We ran PW91 on Sn2GeC (space group P-4m2, No. 115) and found that its volume per atom is 22.7 A^3/atom.

When In5Mg (space group P-62m, No. 189) is calculated with GGA-PBE, the volume per atom is 26.5 A^3/atom.

We ran GGA-PBE on ZnHg2Te3 (space group Imm2, No. 44) and found that its volume per atom is 34.0 A^3/atom.

We ran r2SCAN+D3(BJ) on Sn3MgO4 (space group Pmm2, No. 25) and found that its volume per atom is 17.1 A^3/atom.

When Ga3AlIn2N6 (space group P1, No. 1) is calculated with GGA-PBEsol, the volume per atom is 12.4 A^3/atom.

We ran LDA on ordered InBr0.5I0.5 (space group Amm2, No. 38) and found that its volume per atom is 31.5 A^3/atom.

We ran RPBE on Au3W (space group Fm-3m, No. 225) and found that its volume per atom is 17.8 A^3/atom.

When WSSe (space group Cm) is calculated with PBE+D3(BJ), the volume per atom is 18.7 A^3/atom.

We ran SevenNet-l3i5+D3(BJ) (machine-learned potential) on Re3Se4Cl (space group P-1, No. 2) and found that its volume per atom is 21.6 A^3/atom.

We ran GGA-PBEsol on SnGaAg2Cu4 (space group Amm2, No. 38) and found that its volume per atom is 14.5 A^3/atom.

When Th3Rh3AlGa2 (space group Amm2) is calculated with r²SCAN, the volume per atom is 20.4 A^3/atom.

When Zr2N (space group P4_2/mnm, No. 136) is calculated with CHGNet 0.3.0 (machine-learned potential), the volume per atom is 16.4 A^3/atom.

When GaCaSi3 (space group Fmm2, No. 42) is calculated with MACE-MPA-0 (machine-learned potential) (remark: doubtful: it relaxed to a cell whose proportions differ from the given one's by over 8%), the volume per atom is 19.3 A^3/atom.

When beta-Li3PO4 (space group Pmn21) is calculated with MACE-MPA-0+D3(BJ) (machine-learned potential), the volume per atom is 9.7 A^3/atom. As measured, it has a volume of 9.72 Å³/atom (diffraction).

We ran GGA-PBE on Mo2WNa3O6 (space group C2/m, No. 12) and found that its volume per atom is 10.7 A^3/atom.

We ran MACE-MPA-0 (machine-learned potential) on Zn5Ni5CdCa (space group P3m1, No. 156) and found that its volume per atom is 15.0 A^3/atom.